{"compound": "rhombohedral Mo7 Nb1", "space_group": "R3̄m", "system": "neutral missing Nb atom, supercell of 32 atoms", "method": "DFT-r2SCAN", "density of states N(E) averaged over approximately EF ± 0.4 eV [states/eV per atom]": 0.572}
{"compound": "monoclinic C1 N3 Nb2 Ta6", "space_group": "P2/m", "system": "Mo dopant on a Nb site, 1 in every 4 substituted", "method": "r2SCAN+SOC", "density of states N(E) averaged over approximately EF ± 0.4 eV [states/eV per atom]": 0.401}
{"compound": "RuCo2Ni3Al6", "space_group": "I4mm", "method": "DFT-r2SCAN", "density of states N(E) averaged over approximately EF ± 0.4 eV [states/eV per atom]": 0.276, "spin polarization around the Fermi energy [%]": 10.40, "largest local spin magnetic moment μ_spin [μ_B]": 1.115}
{"compound": "GaAl6PAs6", "space_group": "R3m", "system": "neutral As-on-Al antisite (site 3 of 6), 42-atom cell, from the pure elements", "method": "DFT-r2SCAN", "formation enthalpy [eV]": 2.74}
{"compound": "trigonal ordered Hf₀.₈Zr₀.₂S₁.₂Se₀.₈", "space_group": "P3m1", "system": "neutral missing Se atom (site 4 of 4), supercell of 45 atoms", "method": "rVV10", "computed widest band gap in the vicinity of the Fermi level [eV]": 0.416, "computed HOMO-LUMO energy gap ΔEHL [eV]": 0.000}
{"compound": "trigonal Se1 Sn3 Te2(112̄0) surface", "space_group": "P3̄m1", "system": "t_film = 4.4 Å", "method": "N12-SX", "computed bandgap energy [eV]": 1.54}
{"compound": "tetragonal Cu1 Ga2 Mn1 Rh2 Ti2", "space_group": "P4̄m2", "system": "neutral missing Ga atom, supercell of 32 atoms", "method": "DFT-r2SCAN", "density of states N(E) averaged over approximately EF ± 0.4 eV [states/eV per atom]": 0.487}
{"compound": "tetragonal Pt4 Si1", "space_group": "P4/nmm", "method": "DFT-r2SCAN", "computed bandgap energy [eV]": 0.00}
{"compound": "trigonal S", "space_group": "P3₂", "system": "Li substitutional (site 2 of 2), 1 in every 27 substituted", "method": "HSE06+D3(BJ)", "computed widest band gap in the vicinity of the Fermi level [eV]": 1.274, "computed HOMO-LUMO energy gap ΔEHL [eV]": 0.946, "M_tot per cell [μ_B]": 1, "largest local spin magnetic moment μ_spin [μ_B]": 0.239, "experiment": "undoped S (native sulfur, Fddd): band gap 2.6 eV (approximate)"}
{"compound": "monoclinic Hf1 Pt1 Se2 Te2", "space_group": "Cm", "system": "two-dimensional crystal, 1 monolayer", "method": "HSE06+D3(BJ)", "computed bandgap energy [eV]": 0.71}
{"compound": "monoclinic Fe1 Mn2 S4", "space_group": "Cm", "system": "neutral missing Fe atom, 28-site supercell, all Δμ = 0 relative to the elemental phases", "method": "DFT-PBEsol", "remark": "doubtful", "formation enthalpy [eV]": 1.78}
{"compound": "PtNi2Cu4", "space_group": "R3m", "method": "DFT-r2SCAN", "density of states N(E) averaged over approximately EF ± 0.4 eV [states/eV per atom]": 0.684, "largest local spin magnetic moment μ_spin [μ_B]": 0.379}
{"compound": "cubic Al1 Au1 Hf1", "space_group": "F4̄3m", "system": "neutral Al antisite on the Au site, supercell of 48 atoms", "method": "DD-RSH-CAM", "largest local spin magnetic moment μ_spin [μ_B]": 0.088}
{"compound": "orthorhombic Al2 Co3 Ir2 Ni1", "space_group": "Pmmm", "method": "DFT-HSE06", "density of states N(E) averaged over approximately EF ± 0.4 eV [states/eV per atom]": 0.268, "spin polarization around the Fermi energy [%]": -25.49, "largest local spin magnetic moment μ_spin [μ_B]": 2.052}
{"compound": "hexagonal Au1 C2 S1 V4", "space_group": "P6̄m2", "system": "neutral S antisite on the Au site, 32-site supercell, all Δμ = 0 relative to the elemental phases", "method": "vdW-DF-cx", "remark": "doubtful: it includes the strain energy of another functional's geometry", "formation enthalpy [eV]": -0.76}
{"compound": "Al7As4Sb3", "space_group": "Imm2", "system": "neutral Al vacancy (site 1 of 4), 28-atom cell", "method": "DFT-PBEsol", "remark": "doubtful", "M_tot per cell [μ_B]": 0.218, "largest local spin magnetic moment μ_spin [μ_B]": 0.040}
{"compound": "alpha-PbO2-type GeO₂", "method": "SCAN", "computed bandgap energy [eV]": 2.59, "experiment": "GeO2 (rutile, P42/mnm): band gap 4.68 eV"}
{"compound": "tetragonal ordered Hf₀.₅Zr₀.₅GeAs", "space_group": "P4mm", "system": "P dopant on an As site (5-fold site), 1 in every 8 substituted", "method": "SCAN+rVV10", "density of states N(E) averaged over approximately EF ± 0.4 eV [states/eV per atom]": 0.313}
{"compound": "hexagonal Co5 Cu1", "space_group": "P6̄m2", "method": "DFT-r2SCAN", "mean atomic volume [Å³ per atom]": 10.8}
{"compound": "tetragonal ordered BaIn₂.₅Al₁.₅", "space_group": "P4̄m2", "method": "PET-OMAD-S (machine-learned potential)", "mean atomic volume [Å³ per atom]": 26.7}
{"compound": "monoclinic Bi2 Na1 Nb1 O6(010) surface", "space_group": "P2₁/c", "system": "t_film = 12.1 Å", "method": "DFT-HSE06", "specific surface energy [J m⁻²]": 0.43}
{"compound": "cubic Ge1 Mg2 O4", "space_group": "Fd3̄m", "system": "B dopant on a Ge site, 1 in every 8 substituted", "method": "HISS", "M_tot per cell [μ_B]": 1, "largest local spin magnetic moment μ_spin [μ_B]": 0.197}
{"compound": "Hf1 Se1 Te1", "system": "two-dimensional crystal", "method": "DFT-HSE06", "remark": "doubtful", "computed widest band gap in the vicinity of the Fermi level [eV]": 0.517, "computed HOMO-LUMO energy gap ΔEHL [eV]": 0.517}
{"compound": "orthorhombic Cu1 Ni1 Y1(100) surface", "space_group": "Pmma", "system": "t_film = 10.0 Å", "method": "DFT-PBEsol", "remark": "doubtful", "density of states N(E) averaged over approximately EF ± 0.2 eV [states/eV per atom]": 0.703}
{"compound": "cubic Cr1 Ru1 Ta2", "space_group": "Fm3̄m", "system": "Au dopant on a Ru site, 1 in every 8 substituted", "method": "rev-vdW-DF2", "remark": "doubtful: it includes the strain energy of another functional's geometry", "ΔE_sub [eV]": 2.10}
{"compound": "orthorhombic Hf1 Pt1 Si2(010) surface", "space_group": "Pmn2₁", "system": "t_film = 17.1 Å", "method": "DFT-r2SCAN", "average nearest-neighbor distance [angstrom]": 2.525, "z_max − z_min of the slab's atomic positions [angstrom]": 16.15, "minimum interatomic distance [angstrom]": 2.350}
{"compound": "hexagonal Ca1 O1", "space_group": "P6₃/mmc", "method": "MACE-MPA-0 (machine-learned potential)", "mean atomic volume [Å³ per atom]": 16.8, "experiment": "Ca1 O1 (Fm-3m): volume 13.95 Å³/atom (298 K, diffraction)"}
{"compound": "Mg4La2AuAg", "space_group": "Amm2", "system": "(110) surface, 6.0 Å film", "method": "DFT-HSE06", "remark": "doubtful: it includes the strain energy of another functional's geometry", "specific surface energy [J m⁻²]": 1.07}
{"compound": "monoclinic Mo2 Nb6 Ta1(100) surface", "space_group": "C2/m", "system": "t_film = 19.5 Å", "method": "WC", "density of states N(E) averaged over approximately EF ± 0.2 eV [states/eV per atom]": 1.055}
{"compound": "Ca3Pt4Ga2", "space_group": "C2/m", "system": "(001) surface, 16.9 Å film", "method": "HSEsol", "work function φ [eV]": 2.96}
{"compound": "monoclinic Ag1 In1 O8 S1 Se1", "space_group": "Cm", "method": "DFT-HSE06", "remark": "doubtful", "directional harmonic mean hole mass ⟨1/mh*⟩⁻¹ [m₀]": 3.856}
{"compound": "orthorhombic ordered AlP₀.₂As₀.₈", "space_group": "Imm2", "method": "WC", "formation energy from the elements [eV atom⁻¹]": -0.50}